Simulation summary

DFT (PBEsol) predicts that Sr2TiMnO6 (P4/mmm) (remark: not the ground state) has a total magnetic moment per atom of 0.30 μB per atom. DFT (PBE) gives CoNi2Zr4P8 (P-4m2) a total magnetic moment per atom of 0.07 μB per atom. DFT (PBEsol) gives full-Heusler Ni2MnSn a total magnetic moment per atom of 1.00 μB per atom. When it is measured, the saturation moment per atom is 1.002 μB (low-temperature magnetization). DFT (r2SCAN) predicts that ordered In0.5Al0.5MnSn (P4mm) (spin-polarized, FM) has a total magnetic moment per atom of 1.07 μB per atom. DFT (PBEsol) gives CoAgCu (P3m1) ([11-20]–[0001] shear strain: +4.5%) a total magnetic moment per atom of 0.00 μB per atom. DFT (PBEsol) predicts that ordered VTa0.5Nb0.5O4 (C2/m) has a total magnetic moment per atom of 0.32 μB per atom. DFT (PBEsol) gives HfRuTi2O8 (C2/m) a total magnetic moment per atom of 0.17 μB per atom. DFT (PBEsol) predicts that a sheet of CoBr2 has a total magnetic moment per atom of 1.00 μB per atom. DFT (PBEsol) predicts that FePtPdNi (R3m) (biaxially strained by -2% in the (10-10) plane) has a total magnetic moment per atom of 0.99 μB per atom. WC predicts that Pr2O3 (P-3m1) (+1% uniaxial strain along [0001]) has a total magnetic moment per atom of 0.80 μB per atom. revPBE predicts that FeCoPt2 (Pmmm) has a total magnetic moment per atom of 1.39 μB per atom. optB88-vdW gives Ti2WVO8 (Cmmm) (remark: not the ground state) a total magnetic moment per atom of 0.25 μB per atom.